Computed values

Rb3CoH6 (space group Fm-3m)
functional: PBEsol+SOC
electron band mass: 0.69 m₀

keatite (SiO<sub>2</sub>), uniaxially strained by -3% along [110]
functional: PET-OMat-S (machine-learned potential)
mean atomic volume: 14.6 Å^3/atom
measured: unstrained SiO2 (P41212): volume 13.34 Å³/atom (diffraction)

Na<sub>2</sub>TlNbO<sub>4</sub> (space group I-42m), (110)-plane biaxial strain: +2%, cell clamped out of plane
functional: HSE06
calculated band gap: 4.58 eV

MnPtPdCu (space group F-43m)
functional: HSE06
remark: not the ground state
wavenumber of the lowest-lying optical phonon at the Brillouin zone centre (negative if imaginary): 131.6 cm^-1

Bi3CrNbO9 (space group P21)
functional: r2SCAN
net magnetic moment μ: 0.14 Bohr magnetons per atom

Au<sub>6</sub>CuAl<sub>2</sub> (space group C2/m), biaxially strained by +1.2% in the (001) plane
functional: MACE-MPA-0 (machine-learned potential)
mean atomic volume: 17.1 Å^3/atom

AuS<sub>2</sub>Cl (space group C222<sub>1</sub>)
functional: HSE06+D3
mean atomic volume: 25.2 Å^3/atom

Mn<sub>5</sub>Au (space group Cmmm)
functional: PBEsol
heat of formation: 0.09 eV per atom

Sr2Co2In (space group Immm), spins alternating (001) planes
functional: r2SCAN
density of states N(E) averaged over approximately E<sub>F</sub> ± 0.4 eV: 0.641 states/eV per atom
largest on-site spin moment: 1.915 Bohr magnetons
energy difference ΔE relative to the calculation started from ferromagnetic (FM) order: 10.04 meV per Co atom

W<sub>2</sub>N (space group P-31m)
functional: PBEsol
stiffness matrix element C33: 465.2 GPa
stiffness matrix element C44: 194.5 GPa
polycrystalline Poisson's ratio ν (Hill average): 0.328
isotropic aggregate V<sub>P</sub>: 5.591 km/s
v<sub>t</sub> (polycrystal): 2.831 km/s
elastic Debye temperature θ<sub>D</sub>: 411.6 K

Nb<sub>2</sub>AuAl (space group I4/mmm)
functional: rSCAN
density of states N(E) averaged over approximately E<sub>F</sub> ± 0.2 eV: 0.698 states/eV per atom
average band velocity magnitude at E<sub>F</sub>: 4.226 10⁵ m/s

Lu<sub>3</sub>CuO<sub>6</sub> (space group P-1), uniaxially strained by -1.5% along [010]
functional: MACE-MPA-0 (machine-learned potential)
mean atomic volume: 12.3 Å^3/atom